When MoRu<sub>3</sub>P<sub>2</sub> (Pmn2<sub>1</sub>) is calculated with r2SCAN meta-GGA, the shear modulus is 127 GPa and the Young's modulus is 329 GPa. We ran DFT (PBEsol) on MgNi<sub>3</sub>P<sub>2</sub> (C2/m) and found that its shear modulus is 64 GPa and its Young's modulus is 169 GPa. We ran r2SCAN+rVV10 on Na<sub>2</sub>AgSn<sub>2</sub> (I4<sub>1</sub>/amd) and found that its density is 5.35 g/cm³, its energy above competing phases is 22 meV/atom, its cohesive energy is 2.67 eV/atom and its states at Fermi level is 0.22 per eV per atom. We ran HSE06 hybrid DFT on chalcostibite CuSbS2 (Pnma) and found that its volume is 21 Å³/atom. Experimentally, it has a volume of 20.70 Å³/atom (diffraction). When the (11-20) YPt<sub>2</sub>Sn surface (P6<sub>3</sub>/mmc) is calculated with r2SCAN meta-GGA, the surface energy is 1.3 J/m2. We ran r2SCAN meta-GGA on the (30-31) PrPt<sub>5</sub> surface (P6/mmm) and found that its work function is 4.4 eV. We ran r2SCAN meta-GGA on Zr<sub>6</sub>Cu<sub>7</sub>Zn<sub>16</sub> (Fm-3m) (face: (1 1 1)) and found that its surface energy of the lowest termination of (111) is 1.41 J/m² and its work function of the lowest termination of (111) is 4.26 eV. We ran r2SCAN meta-GGA on YRh<sub>3</sub>P<sub>2</sub> (C2/m) and found that its density is 8.28 g/cm³, its energy above competing phases is 13 meV/atom, its cohesive energy is 5.70 eV/atom and its states at Fermi level is 0.28 per eV per atom.